{"formula": "GaAlCu2S4", "sg": "I-4", "case": "-1% biaxial strain parallel to (001)", "xc": "DFT (PBE)", "strain component in the direction normal to (001) [%]": 1.151}
{"formula": "CuSnO2", "case": "sheet, +1.5% biaxial strain in its plane", "xc": "PW91", "remark": "doubtful", "density of states within about 0.2 eV of the Fermi energy [states/eV per atom]": 0.269}
{"formula": "SnY2SiO7", "sg": "Cm", "xc": "DFT (r2SCAN)", "calculated Eg [eV]": 4.42}
{"formula": "Al4Cu2NiPt", "sg": "Pmmm", "xc": "DFT (LDA)", "remark": "doubtful: it includes the strain energy of another functional's geometry", "formation energy from the elements [eV per atom]": -0.51}
{"formula": "Al3As2Sb", "sg": "P3m1", "xc": "DFT (PBEsol)", "transverse elastic wave velocity in the polycrystal [km s⁻¹]": 2.932, "elastic Debye temperature θD [K]": 332.8}
{"formula": "V2CdP2O10", "sg": "Fdd2", "xc": "PBE+U", "net magnetic moment μ [μB/atom]": 0.13}
{"formula": "Sn2ZrPb3O9", "sg": "Pmm2", "case": "+0.5% biaxial strain parallel to (001)", "xc": "DFT (r2SCAN)", "a-axis lattice constant [angstrom]": 4.128, "unit-cell parameter b [angstrom]": 12.34, "unit-cell parameter c [angstrom]": 4.155, "density [g/cc]": 8.587, "average nearest-neighbor distance [angstrom]": 2.136, "distance from oxygen to the closest atom in its first coordination shell [angstrom]": 1.975}
{"formula": "half-Heusler SnPdTi", "xc": "PET-MAD-S 1.6 (machine-learned potential)", "longitudinal sound speed in the polycrystalline material [km s⁻¹]": 4.950, "transverse elastic wave velocity in the polycrystal [km s⁻¹]": 2.597, "elastic Debye temperature θD [K]": 320.5}
{"formula": "T2-Ta5B2Si", "sg": "I4/mcm", "xc": "DFT (PBEsol)", "formation energy from the elements [eV per atom]": -0.72}
{"formula": "PtSiCSn", "sg": "R3m", "case": "at 4 GPa", "xc": "r²SCAN+rVV10", "atomic volume [A^3/atom]": 14.8}
{"formula": "NbTiI8", "sg": "C2", "xc": "DFT (LDA)", "net magnetic moment μ [μB/atom]": 0.10}
{"formula": "Hf3SrBa2O9", "sg": "Cmmm", "xc": "DFT (LDA)", "remark": "doubtful: it includes the strain energy of another functional's geometry", "formation energy from the elements [eV per atom]": -3.87}
{"formula": "Cu2CoMo", "sg": "Amm2", "case": "uniaxial strain ∥ [100]: +2%", "xc": "DFT (PBE)", "atomic volume [A^3/atom]": 12.7}
{"formula": "ordered Mo0.5W0.5Te2", "case": "sheet", "xc": "optB88-vdW", "ionization potential (IP) [eV]": 4.28}
{"formula": "SnTiO4", "sg": "Pnc2", "case": "ε = -2.4% along [010], all other strain components zero", "xc": "rigid-ion Morse (force field)", "E_strain [meV atom⁻¹]": 6.527, "uniaxial tensile stress (negative in compression) [GPa]": -7.955}
{"formula": "ordered Sn0.5Ge0.4Si0.1", "sg": "Cm", "case": "uniaxial strain ∥ [010]: +2%", "xc": "PET-OMat-S (machine-learned potential)", "E_strain [meV atom⁻¹]": 2.485, "uniaxial tensile stress (negative in compression) [GPa]": 1.363}
{"formula": "C15 Ir2La", "xc": "SevenNet-l3i5 (machine-learned potential)", "atomic volume [A^3/atom]": 19.3, "experiment": "volume = 18.92 Å³/atom (diffraction)"}
{"formula": "ordered InP0.5As0.5", "sg": "P-4m2", "xc": "PW91", "atomic volume [A^3/atom]": 28.4}
{"formula": "CoMnLa2Si2", "sg": "P-4m2", "case": "-1% biaxial strain parallel to (001)", "xc": "DFT (PBE)", "a-axis lattice constant [angstrom]": 4.058, "unit-cell parameter c [angstrom]": 7.384, "density [g/cc]": 6.117, "average nearest-neighbor distance [angstrom]": 2.588, "distance from manganese to the closest atom in its first coordination shell [angstrom]": 2.350, "maximum distance from Mn to its first-shell neighbors [angstrom]": 2.350}
{"formula": "ordered MoSe1.25Te0.75", "sg": "P3m1", "xc": "PET-OMat-S+D3(BJ) (machine-learned potential)", "bulk modulus [GPa]": 50}
{"formula": "AlIn2N2Sb", "sg": "P3m1", "xc": "PBEsol+D3(BJ)", "remark": "doubtful: it includes the strain energy of another functional's geometry", "formation energy from the elements [eV per atom]": -0.18}
{"formula": "Sn2Hg4S5Te", "sg": "P3m1", "case": "at 0.5 GPa", "xc": "MACE-MPA-0 (machine-learned potential)", "atomic volume [A^3/atom]": 23.7}
{"formula": "ZnHg2Mg3Se6", "sg": "P3m1", "xc": "DFT (PBE)", "atomic volume [A^3/atom]": 27.6}
{"formula": "β-Hg3K2Ge2S8", "case": "ε = +3% along [100], all other strain components zero", "xc": "CHGNet 0.3.0 (machine-learned potential)", "E_strain [meV atom⁻¹]": 1.443, "uniaxial tensile stress (negative in compression) [GPa]": 0.527}
{"formula": "Sr3SiSe", "sg": "P3m1", "case": "at 1 GPa", "xc": "PBE+D3(BJ)", "conduction-band effective mass [m_0]": 0.33}
{"formula": "ordered AlP0.25As0.75", "sg": "Pmm2", "xc": "DFT (PBE)", "calculated Eg [eV]": 1.35}
{"formula": "ordered Ge0.5Si0.5C", "sg": "P-6m2", "xc": "DFT (PBEsol)", "calculated minimum direct band gap [eV]": 1.580}
{"formula": "BiSb3Se6", "sg": "R3m", "case": "-3% biaxial strain parallel to (0001)", "xc": "PBE+D3(BJ)", "unit-cell parameter c [angstrom]": 58.07, "density [g/cc]": 6.712, "average nearest-neighbor distance [angstrom]": 2.825, "distance from antimony to the closest atom in its first coordination shell [angstrom]": 2.778, "maximum distance from Sb to its first-shell neighbors [angstrom]": 2.959, "strain component in the direction normal to (0001) [%]": 3.182}
{"formula": "HfNbGe2O8", "sg": "I-4m2", "xc": "DFT (PBE)", "formation energy from the elements [eV per atom]": -2.19}
{"formula": "Co2P", "sg": "Fm-3m", "xc": "DFT (PBEsol)", "remark": "doubtful", "formation energy from the elements [eV per atom]": -0.66, "experiment": "Co2P (anti-PbCl2 type, Pnma): formation enthalpy = -179.9 kJ/mol (from red phosphorus)"}
{"formula": "ordered Ge0.25Si0.75O2", "sg": "C2/m", "xc": "DFT (PBEsol)", "conduction-band effective mass [m_0]": 0.43}
{"formula": "chromium difluoride", "sg": "P21/c", "case": "-1.2% biaxial strain parallel to (100)", "xc": "PBEsol+U", "net magnetic moment μ [μB/atom]": 1.33}